{"formula": "PbSnSeTe", "sg": "P4/mmm", "case": "uniaxial strain ε = -2% along [110]", "xc": "DFT-LDA", "lattice constant a [Å]": 4.320, "unit-cell parameter c [Å]": 6.144, "mass per unit volume [g/cm3]": 7.712, "⟨d_NN⟩ [Å]": 3.023, "minimum distance from Se to its nearest neighbors [Å]": 3.023, "longest Se bond length in the first coordination shell [Å]": 3.087}
{"formula": "Sc3InN4", "sg": "R-3m", "case": "+1.5% uniaxial strain along [1-100]", "xc": "DFT (PBE)", "lattice constant a [Å]": 3.268, "unit-cell parameter c [Å]": 31.32, "mass per unit volume [g/cm3]": 5.307, "⟨d_NN⟩ [Å]": 2.265, "minimum distance from In to its nearest neighbors [Å]": 2.322, "longest In bond length in the first coordination shell [Å]": 2.358}
{"formula": "S", "sg": "Pbam", "case": "uniaxial strain ε = -1% along [001]", "xc": "PBE+D3(BJ)", "remark": "doubtful", "lattice constant a [Å]": 4.246, "cell length b [Å]": 7.707}
{"formula": "ZrTiO4", "sg": "Cm", "case": "+1% biaxial strain in the (001) plane", "xc": "DFT (PBEsol)", "lattice constant a [Å]": 12.78, "cell length b [Å]": 3.933, "unit-cell parameter c [Å]": 9.007, "mass per unit volume [g/cm3]": 4.210, "⟨d_NN⟩ [Å]": 1.898, "minimum distance from O to its nearest neighbors [Å]": 1.757, "lab value": "unstrained ZrTiO4 (orthorhombic, Pbcn): density = 5.15 g/cm³ (theoretical density from unit cell)"}
{"formula": "θ-Al2O3", "xc": "HSE06@PBE", "calculated band-gap energy [eV]": 6.49, "lab value": "band gap = 7.4 eV (θ)"}
{"formula": "tausonite (SrTiO3)", "case": "ε_biax = -1% in the (001) plane", "xc": "WC", "calculated minimum direct band gap [eV]": 2.148, "lab value": "unstrained SrTiO3 (cubic perovskite, Pm-3m): smallest direct gap = 3.75 eV"}
{"formula": "NaSrCrO3", "sg": "Cmce", "xc": "PBE+U", "ΔH_f [eV/atom]": -2.26}
{"formula": "K2Ag2SeTe", "sg": "P4mm", "case": "ε_biax = +1% in the (001) plane", "xc": "DFT (PBE)", "calculated minimum direct band gap [eV]": 0.651}
{"formula": "Zn2TiGeO6", "sg": "R3", "xc": "DFT (PBE)", "atomic volume [Å³/atom]": 10.2}
{"formula": "MoSSe", "case": "two-dimensional crystal, both in-plane lattice constants changed by +0.5%", "xc": "GFN1-xTB (tight binding)", "remark": "without LO-TO splitting", "highest phonon wavenumber at q = 0 (without LO–TO splitting) [cm⁻¹]": 374}
{"formula": "GaAl2PAs2", "sg": "Imm2", "xc": "DFT (PBE)", "ΔH_f [eV/atom]": -0.47}
{"formula": "NaCl-type ScP", "xc": "DFT (PBEsol)", "remark": "without LO-TO splitting", "highest phonon wavenumber at q = 0 (without LO–TO splitting) [cm⁻¹]": 323}
{"formula": "GeSb2Se2Te2", "case": "two-dimensional crystal, ε_xx = +2.25%, other strain components zero, x ∥ shortest lattice vector", "xc": "LAK", "calculated minimum direct band gap [eV]": 0.874}
{"formula": "AuHg3O2", "sg": "Pmma", "xc": "PBE+D3", "atomic volume [Å³/atom]": 19.3}
{"formula": "ordered HgS0.25Se0.75", "sg": "P3m1", "case": "in the Cd4SSe3 lattice", "xc": "DFT (PBEsol)", "lowest zone-center optical phonon frequency (negative if imaginary) [cm⁻¹]": 16.83}
{"formula": "Ge2SnN4", "sg": "P2_1/m", "xc": "PBE+rVV10L", "CBM effective mass [mₑ]": 0.16}
{"formula": "HfVNb2N4", "sg": "P2/m", "case": "in the HfTaNb2N4 lattice", "xc": "DFT-LDA", "⟨d_NN⟩ [Å]": 2.169, "mean distance d_avg of the 6 nearest atoms from the V site [Å]": 2.146}
{"formula": "ordered Ga1.5Al0.5O3", "sg": "R3", "case": "ε = +1.5% along [0001], all other strain components zero", "xc": "DFT (PBEsol)", "remark": "without LO-TO splitting", "highest phonon wavenumber at q = 0 (without LO–TO splitting) [cm⁻¹]": 671}
{"formula": "CoAg2Cu2", "sg": "R3m", "case": "ε_biax = +1.5% in the (0001) plane", "xc": "EAM (force field)", "atomic volume [Å³/atom]": 14.4}
{"formula": "ordered Si0.5Ge0.5", "sg": "P3m1", "case": "uniaxial strain ε = -2% along [0001]", "xc": "DFT (r2SCAN)", "strain energy [meV/atom]": 4.742, "uniaxial stress (tension positive) [GPa]": -3.558}
{"formula": "ordered WGe0.5Si1.5", "sg": "Cm", "case": "uniaxial strain ε = +2% along [001]", "xc": "PET-MAD-S 1.6 (machine-learned potential)", "atomic volume [Å³/atom]": 13.9}
{"formula": "AuCd", "sg": "Pnma", "xc": "DFT (PBEsol)", "remark": "doubtful", "atomic volume [Å³/atom]": 18.2, "lab value": "AuCd (Pm-3m): volume = 18.30 Å³/atom (diffraction)"}
{"formula": "CuAgCl2", "sg": "P4/mmm", "xc": "MACE-MPA-0+D3(BJ) (machine-learned potential)", "modulus of rigidity (Hill average) [GPa]": 7.74, "Young's modulus E in the Hill approximation [GPa]": 22.18, "stiffness matrix element C11 [GPa]": 64.13, "stiffness matrix element C12 [GPa]": 47.34, "stiffness matrix element C13 [GPa]": 51.77, "stiffness matrix element C33 [GPa]": 67.67}
{"formula": "MgMnTe2", "sg": "P3m1", "case": "in the MgZnTe2 lattice", "xc": "rSCAN", "magnetic moment [μ_B/atom]": 1.25}